* (112̄0)-oriented InAlNSb surface (space group P3m1, No. 156), 3.9-Å-thick slab: MACE-MPA-0 (machine-learned potential) surface energy per unit area 0.3 J/m²
* Ga4TeSe3 (space group P3m1), S substituting for Se (site 2 of 3), 1 in 12: PBE+D3(BJ) substitution energy -0.2 eV
* ZrN (space group P6₃/mmc, No. 194): PBE ΔE_f -1.7 eV atom⁻¹; vs experiment: ZrN (Fm-3m): formation enthalpy -365.5 kJ/mol, or -1.894 eV/atom (298 K)
* (112̄0)-oriented Ga₅PAs₄ surface (space group R3m, No. 160), 8.1-Å-thick slab: PBE EA 3.9 eV
* NbWS4 (space group Pmma): PBE (remark: doubtful: it includes the strain energy of another functional's geometry) ΔE_f -0.9 eV atom⁻¹
* (112̄0)-oriented SrAl₂Si₂ surface (space group P3̄m1, No. 164), 8.4-Å-thick slab: WC computed VBM–CBM gap 0.4 eV
* SnSi9 (space group Cm), neutral Sn-on-Si antisite (site 9 of 9), 30-atom cell, Si-rich: BLYP (remark: doubtful: it includes the strain energy of another functional's geometry) defect formation energy -0.1 eV
* TaSe2 (space group P63/mmc), sheet, 3 layers: optB88-vdW density of electronic states g(E) within roughly 0.2 eV on either side of the Fermi level 0.831 states/eV per atom
* (010)-oriented baddeleyite-type HfO₂ surface, 7.8-Å-thick slab: HSE03 ionization potential (IP) 4.6 eV
* WVSe₂Te₂ (space group P6̄m2, No. 187): r2SCAN+rVV10 density of electronic states g(E) within roughly 0.4 eV on either side of the Fermi level 0.158 states/eV per atom, spin polarization near the Fermi level -34.97 %, maximum site-projected spin moment 1.078 μB
* Ni (space group Fm-3m), (111) surface, 10.0 Å film: PBEsol surface energy per unit area 2.3 J/m²; vs experiment: Ni (Fm-3m): mean surface energy 1.9 J/m² (solid-vapour, near melting point)
* (001)-oriented rocksalt RbCl surface, 6.7-Å-thick slab: HSE06@PBE computed smallest direct gap 5.955 eV; vs experiment: bulk RbCl (Fm-3m): band gap 8.29 eV
* (100)-oriented PNbS₄ surface (space group I4̄, No. 82), 11.3-Å-thick slab: revPBE (remark: doubtful: the cells may differ in a second way, such as a distortion that only some of them made, so their differences needn't come from the stated change) EA 5.3 eV
* (110)-oriented NaCl-type SnSe surface, 4.2-Å-thick slab: PBEsol surface energy per unit area 0.2 J/m²
* Pd2PtNi12 (space group C2/m): MACE-MPA-0 (machine-learned potential) G_H 88.10 GPa, aggregate Young's modulus Y (VRH) 231.4 GPa, maximum phonon frequency at Γ (simulation cell) 268.5 1/cm, enthalpy of mixing ΔH_mix from the R3̄m end members PdNi₄ and PtNi₄ -1.703 meV/atom, Poisson's ratio (Voigt–Reuss–Hill average) 0.313, longitudinal wave velocity of the polycrystalline aggregate 5.628 km/s
* (110)-oriented C54-TiSi₂ surface, 8.2-Å-thick slab: r2SCAN+D3(BJ) surface energy per unit area 2.7 J/m²
* Ga₃Al₂P₅ (space group Cm, No. 8), neutral V(P) center (site 2 of 5), 30 atoms per supercell: r2SCAN computed HOMO-LUMO energy gap ΔE_HL 0.000 eV
* tetragonal PbTiO3 (space group P4mm), neutral Ti vacancy, 30-atom cell, from the pure elements: LDA (remark: doubtful: it includes the strain energy of another functional's geometry) defect formation energy 12.2 eV
* (010)-oriented TaNbO₅ surface (space group P2₁/m, No. 11), 3.8-Å-thick slab: r2SCAN+D3(BJ)-ATM surface energy per unit area 0.8 J/m²
* CdHfAs2O8 (space group I-4m2), (100) surface, 6.9 Å film: PBE ionization potential (IP) 7.5 eV
* (001)-oriented ε-FeSi-type NiSi surface, 8.9-Å-thick slab: r2SCAN+rVV10 WF 4.9 eV; vs experiment: NiSi (Pnma): work function 4.82 eV
* VMnN (space group I4₁md, No. 109): PBE (remark: doubtful) density of electronic states g(E) within roughly 0.2 eV on either side of the Fermi level 0.566 states/eV per atom, spin polarization near the Fermi level -30.42 %, maximum site-projected spin moment 1.693 μB
* CoNiTi₂O₆ (space group R3, No. 146): r2SCAN+rVV10 (remark: not the ground state; doubtful) hole effective mass (harmonic mean over directions) 7.406 m_0
* Pb4TeS3 (space group Pm-3m): r2SCAN V/N 29 Å³ per atom
* NbWSSe₃ (space group P3m1, No. 156): rev-vdW-DF2 density of electronic states g(E) within roughly 0.4 eV on either side of the Fermi level 0.394 states/eV per atom
* (112̄0)-oriented Mg₄S₂SeTe surface (space group P3m1, No. 156), 6.3-Å-thick slab: PBE ionization potential (IP) 5.8 eV
* TiO₂ (space group P4₂/nmc, No. 137): rigid-ion Morse (force field) (remark: doubtful: it relaxed to a cell whose proportions differ from the given one's by over 8%) V/N 12 Å³ per atom; vs experiment: TiO2 (P42/mnm): volume 10.38 Å³/atom (diffraction)
* bulk Janus 3R-MoSSe, nanosheet, 1 layer thick: rev-vdW-DF2 ΔE_f -0.8 eV atom⁻¹
* SnSSe (space group P3m1, No. 156), P(Se) center (site 2 of 3), 1 in every 12 substituted: r2SCAN+D3(BJ) (remark: doubtful: the moment doesn't fit the electron count, so bands are partly filled on this k-mesh) net μ_spin per cell 0.778 μB, maximum site-projected spin moment 0.146 μB
* (112̄0)-oriented In₂GaAs₃ surface (space group P3m1, No. 156), 8.4-Å-thick slab: r2SCAN ionization potential (IP) 5.2 eV
* SbBN2 (space group P-3m1), neutral B vacancy, 32-atom cell, from the pure elements: rev-vdW-DF2 defect formation energy 5.5 eV
* PtS₂ (space group P3̄m1, No. 164), nanosheet, 1 layer thick: PBE+D3(BJ) ΔE_f -0.3 eV atom⁻¹